Calculated properties

RbK₂LaCl₆ (space group R3) / r²SCAN / atomic volume: 36 A^3/atom
Mn2InB2 (space group Cmmm) / PET-OMat-S (machine-learned potential) / atomic volume: 11 A^3/atom
Ca2Ga3Si (space group Cm) / r2SCAN+D3(BJ) / atomic volume: 20 A^3/atom
Ba2AgCu (space group R3m), -1% biaxial strain in the (11-20) plane / r2SCAN+rVV10+SOC / atomic volume: 37 A^3/atom
ZnGeSe₂ (space group P3m1) / rev-vdW-DF2 / atomic volume: 23 A^3/atom
Al₃GaAs₂Sb₂ (space group C2) / r²SCAN / atomic volume: 26 A^3/atom
GaSc2In2N5 (space group C2/m) / r²SCAN / atomic volume: 12 A^3/atom
TaAlSeCl4 (space group C2) / PBEsol / atomic volume: 29 A^3/atom
Y₆SbAs₃Se₂ (space group C2) / PET-OMAD-S (machine-learned potential) / atomic volume: 24 A^3/atom
Al₄CO₄ (space group Cmc2₁) / SevenNet-0+D3(BJ) (machine-learned potential) / atomic volume: 12 A^3/atom [lab value: volume = 12.46 Å³/atom (diffraction)]
Ru₂IrNi₂Al₅ (space group P4mm) / LDA / atomic volume: 12 A^3/atom
Ba₄SrAu₂S₇O (space group Cm) / HSE06 / atomic volume: 27 A^3/atom
AgYScAl (space group F-43m) / HSE06 / atomic volume: 22 A^3/atom
CuSbAs₂ (space group I-42d) / r²SCAN / atomic volume: 24 A^3/atom
Ti2InS (space group R3m) / r²SCAN / atomic volume: 18 A^3/atom
SrBiS₂Cl (space group C2/m) / HSE06 / atomic volume: 30 A^3/atom
K₂N₂Cl (space group C2/m) / HSE06 / atomic volume: 24 A^3/atom
BaN₆ (space group Fddd) / MACE-MPA-0+D3(BJ) (machine-learned potential) / atomic volume: 17 A^3/atom
Ba₂AuN (space group R3m) / PET-MAD-S 1.6 (machine-learned potential) / atomic volume: 28 A^3/atom
La₂ScCu (space group P4mm) / LDA / atomic volume: 24 A^3/atom
Hf₂Au₃ (space group P4/nmm) / HSE06 / atomic volume: 19 A^3/atom
Au₂Pd₂SnSb (space group R3m) / LDA / atomic volume: 20 A^3/atom
TiPtS₂Se₂ (space group P-3m1), at 4.5 GPa / LDA / atomic volume: 17 A^3/atom
IrAu₃ (space group Pm-3m) / PBEsol / atomic volume: 16 A^3/atom
CrIr3 (space group Pm-3m), -0.75% biaxial strain in the (110) plane / r²SCAN / atomic volume: 14 A^3/atom
Ba3Mg3Pd3Zn2Cd (space group Cm) / BEEF-vdW / atomic volume: 28 A^3/atom
LaYCu₂Al₆ (space group Amm2) / PBEsol / atomic volume: 18 A^3/atom
Hg₂TeSe (space group Pmn2₁) / BEEF-vdW / atomic volume: 36 A^3/atom
AgHSe (space group Aem2) / SCAN+rVV10 / atomic volume: 20 A^3/atom
MgTiAuAg (space group F-43m) / r²SCAN / atomic volume: 17 A^3/atom
TaV3Ga2C2 (space group P3m1) / MACE-MPA-0 (machine-learned potential) / atomic volume: 13 A^3/atom
Mg₂Sc₂MoWO₈ (space group C2/m), +1.5% uniaxial strain along [010] / LC-ωPBE (remark: not the ground state) / atomic volume: 12 A^3/atom